First-principles data

We ran DFT (PBEsol) on the (110) Cr3MnGaAl surface (space group P4mm) (4.1 Å film) (remark: doubtful) and found that its computed energy gap is 0.00 eV.
When the (001) B-phase VO2 surface (18.5 Å film) is calculated with revPBE, the computed energy gap is 0.00 eV. As measured, VO2 (C2/m) has a band gap of 0.6 eV (give or take 0.1, in a phase that strain holds, at an unstated temperature, by infrared spectroscopy and ellipsometry, on a twinned crystal).
When a freestanding sheet of MoSSe (space group P-3m1) (4 layers) is calculated with PBE+D3(BJ), the computed energy gap is 0.66 eV. Experiment gives MoSSe (P3m1) an optical gap of 1.68 eV (film, 1 layer, photoluminescence).
When Y2ScInGa2N6 (space group Cm) is calculated with DFT (PBEsol), the computed energy gap is 1.37 eV.
We ran r²SCAN+D3(BJ) on Hg4STe3 (space group Fmm2) and found that its computed energy gap is 0.00 eV.
When the (110) surface of VNbO4 (space group I41md) (7.0 Å film) is calculated with DFT (r2SCAN), the computed energy gap is 0.47 eV.
We ran DFT (LDA) on AgInSSe (space group R3m) and found that its computed energy gap is 0.00 eV.
When γ-SnF2 (space group P41212) is calculated with DFT (PBE), the computed energy gap is 3.17 eV.
We ran GLLB-SC on the (010) SnSiO4 surface (space group Cmmm) (6.4 Å film) and found that its computed energy gap is 4.15 eV.
We ran HSEsol on the (11-20) Al3NPAs surface (space group P3m1) (7.3 Å film) and found that its computed energy gap is 2.05 eV.
When Al3GaP4 (space group Pm) is calculated with DFT (r2SCAN), the computed energy gap is 1.96 eV.
We ran HSE06@PBE on rock-salt MgO and found that its computed energy gap is 6.52 eV. Experimentally, it has a band gap of 7.8 eV (direct).
We ran DFT (PBE) on Fe2AsI (space group P-6m2) and found that its computed energy gap is 0.00 eV.
When the (100) surface of ZrCoH3 (space group Cmcm) (5.3 Å film) is calculated with DFT (PBEsol), the computed energy gap is 0.00 eV.
When the (110) surface of zinc-blende GaAs (space group F-43m) (16.3 Å film) is calculated with HSE06@PBE, the computed energy gap is 1.26 eV. In the lab, bulk GaAs (F-43m) shows a band gap of 1.43 eV (bulk).
We ran HSE06@PBE on Sb4SSe2Te3 (space group Cm) (remark: doubtful: the step to a band edge, which was taken from another method's bands, may not hold here) and found that its computed energy gap is 0.00 eV.
We ran HSE06@PBE on the (11-20) CaCN2 surface (space group R-3m) (3.7 Å film) and found that its computed energy gap is 4.59 eV.
We ran DFT (r2SCAN) on the (110) GeSi3 surface (space group Cmcm) (19.0 Å film, hydrogen-capped) and found that its computed energy gap is 0.94 eV.
We ran DFT (LDA) on the (010) NbW2 surface (space group Fmmm) (6.8 Å film) and found that its computed energy gap is 0.00 eV.
We ran DFT (PBE) on Ga2Al2As3Sb (space group R3m) and found that its computed energy gap is 0.00 eV.
When a (100) surface slab of In2NP (about 8 Å thick (on the ordered crystal's own axes), with Sb for the outermost P) is calculated with PBE+D3(BJ), the computed energy gap is 1.00 eV.
When the (001) surface of rock-salt RbBr (space group Fm-3m) (10.2 Å film) is calculated with DFT (PBE), the computed energy gap is 4.18 eV. Measurements on bulk RbBr (rocksalt, Fm-3m) find a band gap of 7.4 eV.
We ran DFT (PBEsol) on the (010) InGaN2 surface (space group Cm) (10.1 Å film) and found that its computed energy gap is 0.84 eV. When In0.5Ga0.5N (alloy, wurtzite, P63mc) is measured, the band gap is 1.75 eV (film, 295 K, optical absorption).
We ran DFT (r2SCAN) on ilmenite NiTiO3 (space group R-3) and found that its computed energy gap is 2.20 eV.
When a (010) surface slab of SrCl2 (about 13 Å thick, with I for the outermost Cl) is calculated with hybrid DFT (HSE06), the computed energy gap is 4.92 eV.
When a freestanding sheet of β-TeO2 (space group Pbca) (1 layer) is calculated with HSE06@PBE, the computed energy gap is 3.65 eV. Experiment gives TeO2 (Pbca) a band gap of 3.7 eV (nanostructure, 2 layers).
We ran hybrid DFT (HSE06) on the (001) KSbO2 surface (space group C2/c) (11.5 Å film) and found that its computed energy gap is 2.86 eV.
We ran PBE+D3(BJ) on a sheet of CaAsTe3 (space group R-3) (3 layers) and found that its computed energy gap is 0.62 eV.
When a freestanding sheet of 1T-HfS2 (space group P-3m1) (3 layers) is calculated with HSE06@PBE, the computed energy gap is 2.13 eV. As measured, bulk HfS2 (P-3m1) has a band gap of 2.0 eV (indirect).
When Ca3Zn6As3Bi2P (space group P31m) is calculated with optB88-vdW, the computed energy gap is 0.00 eV.
When 2H-SiC is calculated with rSCAN, the computed energy gap is 2.68 eV. Experimentally, it has a band gap of 3.2 eV (2H).
We ran r²SCAN0 on perovskite KNiF3 (space group Pm-3m) and found that its computed energy gap is 7.31 eV. Experiment gives it a band gap of 6.2 eV (cubic perovskite, approximate value).